HgZn5S5Se (space group P3m1, No. 156), under uniaxial strain of -2.4% in the [0001] direction
functional: DFT (r2SCAN)
median energy of optical transitions: 6.374 eV
ΔE vs. the undeformed cell: 4.631 meV/atom
stress along the uniaxial loading direction (positive for tension): -2.784 GPa

HgIn4P4Te (space group R3m, No. 160)
functional: AM05
remark: doubtful: it includes the strain energy of another functional's geometry
enthalpy of formation: -0.18 eV atom⁻¹

chromium cobalt nickel boride Cr4CoNiB4 (space group Pmmm, No. 47)
functional: DFT (r2SCAN)
electronic density of states near the Fermi level (within about 0.2 eV): 0.642 states/eV per atom

Pb2Zn2S3Te (space group Amm2, No. 38)
functional: AM05
calculated band-gap energy: 0.32 eV

Ru2Si (space group Fm-3m)
functional: RPA@PBEsol
remark: doubtful: it includes the strain energy of another functional's geometry
enthalpy of formation: -0.02 eV atom⁻¹

intermetallic TiCo4Al3 (space group I4/mmm, No. 139), P = 9 GPa
functional: PBEsol+DMFT
largest paramagnetic-state d-shell local moment at long times: 0.221 μ_B
maximum equal-time d-shell moment: 1.581 μ_B
quasiparticle mass enhancement factor m*/m_b: 1.440

Ru4RhNi (space group P3m1), at 2.5 GPa
functional: AM05
electronic density of states near the Fermi level (within about 0.2 eV): 1.030 states/eV per atom

intermetallic TiNbRu4Co2 (space group Pmm2, No. 25)
functional: SevenNet-0 (machine-learned potential)
Voigt–Reuss–Hill shear modulus: 34.89 GPa
Young's modulus (Voigt–Reuss–Hill average): 99.51 GPa
ν (Hill average): 0.426
longitudinal sound velocity v_l (polycrystalline): 5.216 km s⁻¹
polycrystalline transverse sound velocity: 1.870 km s⁻¹
Θ_D (elastic): 263.7 K

intermetallic NbRu4Al3 (space group P4/mmm, No. 123)
functional: optB88-vdW
electronic density of states near the Fermi level (within about 0.4 eV): 0.561 states/eV per atom

Sc2Bi2Sb2Te9 (space group Cm)
functional: r2SCAN+D3(BJ)
minimum first-shell distance around Sc: 2.917 angstrom
longest Sc–X distance (X = first-shell neighbor): 3.020 angstrom

C14H20CuF12N2O2 (space group P2/c)
functional: BEEF-vdW
largest on-site spin moment: 0.541 μ_B

Na4UO5 (space group I4/m), +0.75% uniaxial strain along [001]
functional: DFT (PBEsol)
ΔE vs. the undeformed cell: 0.301 meV/atom
stress along the uniaxial loading direction (positive for tension): 1.011 GPa

copper iron aluminum oxide Cu2FeAlO4 (space group P-3m1, No. 164)
functional: WC
magnetization M: 0.13 μB per atom

NpSeO5, sheet
functional: DFT (r2SCAN)
largest on-site spin moment: 0.768 μ_B

intermetallic Hf3Ga5 (space group Pmmm, No. 47)
functional: DFT (PBEsol)
electronic density of states near the Fermi level (within about 0.2 eV): 0.470 states/eV per atom

BaYFe4P4 (space group P4/mmm), at 3 GPa
functional: DFT-LDA
electronic density of states near the Fermi level (within about 0.2 eV): 0.625 states/eV per atom

intermetallic WPd8 (space group I4/mmm, No. 139)
functional: DFT (PBEsol)
lowest zone-center optical phonon frequency (negative if imaginary): 113.7 cm⁻¹

beryllium magnesium sulfide BeMg3S4 (space group I-42m, No. 121)
functional: DFT (r2SCAN)
crystal density: 2.148 g/cm³
mean distance to the closest neighbouring atom: 2.260 angstrom
unit cell dimension a: 5.477 angstrom
length of lattice vector c: 10.83 angstrom
average nearest-neighbor distance at the 4-coordinate Mg site: 2.442 angstrom

intermetallic Ti4W5 (space group I4/mmm, No. 139)
functional: PET-MAD-S 1.6 (machine-learned potential)
average volume per atom: 16.3 Å^3/atom

Ga2InPAs2 (space group P3m1, No. 156), +1.5% isotropic strain within the (0001) plane
functional: DFT (PBEsol)
ΔE vs. the undeformed cell: 4.514 meV/atom
average in-plane normal stress (+ tensile, − compressive): 2.075 GPa

PuSbTe (space group P4/nmm)
functional: HSE03
calculated band-gap energy: 0.00 eV

strontium nickel arsenide Sr4Ni3As (space group Pmm2, No. 25), with the lattice vectors of Sr4Ni3P
functional: DFT (r2SCAN)
electronic density of states near the Fermi level (within about 0.2 eV): 0.550 states/eV per atom

ε-Co3N, FM spin arrangement
functional: DFT (r2SCAN)
average volume per atom: 9.6 Å^3/atom

Au2ZnGeSe4 (space group Pmn21)
functional: PET-OMAD-S (machine-learned potential)
Voigt–Reuss–Hill shear modulus: 13.42 GPa
Young's modulus (Voigt–Reuss–Hill average): 35.66 GPa
ν (Hill average): 0.329
longitudinal sound velocity v_l (polycrystalline): 2.663 km s⁻¹
polycrystalline transverse sound velocity: 1.346 km s⁻¹
Θ_D (elastic): 156.3 K

FeC6Sn2N6 (space group P-3, No. 147)
functional: hybrid DFT (HSE06)
calculated direct band gap: 4.790 eV

sodium beryllium tin phosphide Na2BeSnP2 (space group P3m1, No. 156), with the lattice vectors of Na2BeGeP2
functional: DFT (PBEsol)
Voigt–Reuss–Hill shear modulus: 27.79 GPa
Young's modulus (Voigt–Reuss–Hill average): 71.95 GPa
elastic tensor component C11: 152.9 GPa
elastic tensor component C12: 44.22 GPa
elastic tensor component C13: 22.60 GPa

cubic antiperovskite Ca3GeO, P = 4 GPa
functional: DFT (r2SCAN)
calculated direct band gap: 0.160 eV
lab value: Ca3GeO (Imma) at ambient pressure: band gap = 0.8 eV (powder, diffuse reflectance)

S (space group C2/c, No. 15), -0.75% isotropic strain within the (100) plane
functional: HSE06+D3
calculated direct band gap: 3.417 eV
direction-averaged hole mass m_h (harmonic mean): 2.240 mₑ
ΔE vs. the undeformed cell: 0.115 meV/atom
average in-plane normal stress (+ tensile, − compressive): -0.057 GPa

Fe8Co3Pt2Ni3 (space group Amm2), -1.6% biaxial strain in the (100) plane
functional: EAM (force field)
average volume per atom: 11.4 Å^3/atom

SrAl6Zn4 (space group P-6m2)
functional: DFT (PBEsol)
lowest zone-center optical phonon frequency (negative if imaginary): 74.84 cm⁻¹

intermetallic RuRh2Al3 (space group P-3m1, No. 164)
functional: hybrid DFT (HSE06)
enthalpy of formation: -1.26 eV atom⁻¹

sodium lithium vanadium hydride Na2LiVH6 (space group Fm-3m, No. 225)
functional: DFT (PBEsol)
average volume per atom: 10.1 Å^3/atom